Compound; Space group; Case; Method; Remark; Result; experimental value
Cd4Hg2SeS5; P3m1; -; GGA-PBEsol; -; formation enthalpy -0.48 eV/atom; -
Rh5B4; P63/mmc; at 4 GPa; GGA-PBEsol; -; volume 10.5 Å³ per atom; Rh5B4 (P63/mmc) at ambient pressure: volume = 10.72 Å³/atom (diffraction)
MoSeTe; P3m1; -; PET-OMat-S+D3(BJ) (machine-learned potential); -; volume 21.9 Å³ per atom; -
2H-tungsten(IV) selenide; -; -3% [0001] uniaxial strain; PBE+D3(BJ); -; "energy relative to the unstrained structure 4.616 meV/atom; tension-positive uniaxial stress -2.602 GPa"; -
Sr2BiTaO6; R-3; -; SevenNet-0 (machine-learned potential); -; "VRH shear modulus G 45.39 GPa; modulus of elasticity (Hill average) 121.8 GPa; second-order elastic constant C11 219.8 GPa; second-order elastic constant C12 116.8 GPa; second-order elastic constant C13 83.23 GPa; second-order elastic constant C33 170.2 GPa"; -
α-quartz silicon(IV) oxide; -; +1.2% equibiaxial strain in (0001); GGA-PBEsol; -; "lattice constant a 5.018 angstrom; c-axis lattice parameter 5.445 angstrom; ρ 2.521 g cm⁻³; average nearest-neighbor distance 1.621 angstrom; smallest first-neighbour distance of silicon 1.621 angstrom; longest center-to-vertex distance in the Si coordination polyhedron 1.624 angstrom"; "unstrained SiO2 (low quartz (α quartz), P3121): a = 4.913, c = 5.405 Å; unstrained SiO2 (β-quartz (low-temperature, trigonal), P3121): density = 2.65 g/cm³ (298 K)"
KMoTl2F6; Fm-3m; -; GGA-PBE; -; CBM effective mass 0.53 m0; -
1T-HfSe2; P-3m1; -; MACE-MPA-0+D3(BJ) (machine-learned potential); -; "second-order elastic constant C44 13.27 GPa; Hill-averaged Poisson ratio 0.172"; -
SnGeSi2O8; Imm2; -; r²SCAN; -; longest center-to-vertex distance in the Ge coordination polyhedron 1.927 angstrom; -
anatase titanium(IV) oxide; -; -1% equibiaxial strain in (100); GFN1-xTB (tight binding); -; volume 10.1 Å³ per atom; unstrained TiO2 (I41/amd): volume = 12.01 Å³/atom (diffraction)
WMo2TaSe8; P-6m2; -; PBE+D3(BJ); -; volume 20.1 Å³ per atom; -
Sc2CaHfO6; R-3; at 3 GPa; GGA-PBEsol; -; "lattice constant a 5.496 angstrom; c-axis lattice parameter 14.75 angstrom; ρ 5.223 g cm⁻³; average nearest-neighbor distance 2.051 angstrom; mean Ca-site bond distance (CN = 6) 2.306 angstrom"; -
InCu7O4; C2/m; -; GGA-PBEsol; doubtful; formation enthalpy -0.42 eV/atom; -
TeMoO6; -; sheet, on the lattice of WMoO6; GGA-PBEsol; doubtful; E_vac − EF 8.06 eV; -
CaCO3; Pnma; +0.8% biaxial strain in the (001) plane; SevenNet-0+D3(BJ) (machine-learned potential); -; "energy relative to the unstrained structure 0.373 meV/atom; average in-plane normal stress (+ tensile, − compressive) 0.594 GPa"; -
fluorite-type barium difluoride; -; -0.8% [111] uniaxial strain; GGA-PBE; doubtful; "average nearest-neighbor distance 2.687 angstrom; smallest first-neighbour distance of barium 2.687 angstrom; longest center-to-vertex distance in the Ba coordination polyhedron 2.703 angstrom"; -
CrMn3Zn4; P4/mmm; -; r²SCAN; not the ground state; max. atomic spin moment ms 3.577 Bohr magnetons; -
In5ScN6; Cm; -; GGA-PBEsol; -; calculated Eg 0.33 eV; -
PtTl2; I4/mcm; -; PET-OMat-S (machine-learned potential); -; "second-order elastic constant C44 9.92 GPa; Hill-averaged Poisson ratio 0.359; polycrystalline P-wave velocity 2.377 km/s; transverse acoustic velocity vT in polycrystalline form 1.114 km/s; elastic-constant Debye temperature TD 130.3 K"; -
antifluorite potassium chloroplatinate; Fm-3m; -; GGA-PBEsol; without LO-TO splitting; highest Γ-point phonon frequency 345 1/cm; highest zone-centre phonon = 346 cm⁻¹ (cubic, powder, Raman and INS)
InAlP2; P-4m2; -1% [110] uniaxial strain; GFN1-xTB (tight binding); -; "energy relative to the unstrained structure 0.417 meV/atom; tension-positive uniaxial stress -0.557 GPa"; -
CuAu-ordered Ga2AsP; -; -1.5% equibiaxial strain in (001); PBE+D3(BJ); -; CBM effective mass 0.07 m0; -
fluorite-type Al2Cu; Fm-3m; started as I4/mmm; MACE-MPA-0 (machine-learned potential); -; formation enthalpy -0.18 eV/atom; Al2Cu (I4/mcm): formation enthalpy = -9.75 kcal/mol, or -0.141 eV/atom (298 K)
ZnSe; P63/mmc; -; WC; -; volume 18.8 Å³ per atom; ZnSe (F-43m): volume = 22.55 Å³/atom (diffraction)
zinc pyroarsenate; C2/m; -; GGA-PBE; -; mean Zn-site bond distance (CN = 6) 2.158 angstrom; -
Zn5SSe3Te; Imm2; +0.8% biaxial strain in the (001) plane; PET-OMAD-S (machine-learned potential); -; volume 22.9 Å³ per atom; -
Co3Ni4Cu; P4mm; -; PET-OMat-S (machine-learned potential); -; "VRH shear modulus G 86.81 GPa; modulus of elasticity (Hill average) 225.1 GPa; second-order elastic constant C11 333.6 GPa; second-order elastic constant C12 73.62 GPa; second-order elastic constant C13 148.4 GPa; second-order elastic constant C33 250.0 GPa"; -
ZrCrN2; P4/mmm; -; GGA-PBEsol; -; lowest ω_opt(Γ) (< 0 if imaginary) 158.4 1/cm; -
Sr2HfTiO6; Amm2; (001) plane strained biaxially by +3%, remaining dimensions unchanged; GGA-PBEsol; -; "energy relative to the unstrained structure 25.93 meV/atom; average in-plane normal stress (+ tensile, − compressive) 9.892 GPa"; -
Li2Co3BiO8; R-3m; -; GGA-PBE; doubtful: it includes the strain energy of another functional's geometry; formation enthalpy -1.25 eV/atom; -
InAl2P3; Pmm2; +3% uniaxial strain along [010]; GFN1-xTB (tight binding); -; volume 23.3 Å³ per atom; -
Mg2CdZnO4; P3m1; +4.5% shear, axes [1-100] and [0001]; GW (G0W0@PBE); -; calculated lowest direct bandgap 2.056 eV; -